[r²SCAN+rVV10] Na4Si3B3O12Br (P-43n): K_0 = 100 GPa
[r2SCAN] BaNi2P4(133) slab (No. 70), non-spin-polarized: work function = 3.7 eV
[r²SCAN+rVV10] Er2RhSi3 (No. 69) (remark: 4f moments left out): net magnetization = 0.0 Bohr magnetons per atom
[r²SCAN+rVV10] MgMoN2 (P63/mmc): net magnetization = 0.0 Bohr magnetons per atom
[the study of a defect (r²SCAN, against HSE06's band edges)] RbCuHfS3 (No. 63), hydrogen interstitial: E_f(defect) at E_F = (E_V + E_C)/2 for the most favorable chemical potentials = 1.75 eV, formation energy of interstitial H⁺ with the Fermi level at the valence band maximum = 0.92 eV
[r²SCAN+rVV10] UO2(SeO3) (No. 11), (101) face (remark: perhaps lowered by a distortion): surface formation energy = 0.7 J m⁻²
[r2SCAN] NbSbO4 (C2/c): mean atomic volume = 13 Å³/atom; vs experiment: NbSbO4 (Pna21): volume = 13.47 Å³/atom (diffraction)
[r2SCAN] Rb2TeCl2F4 (No. 2): self-trapping energy for holes = 1.09 eV, separation between the STH level and the top of the valence band = 2.90 eV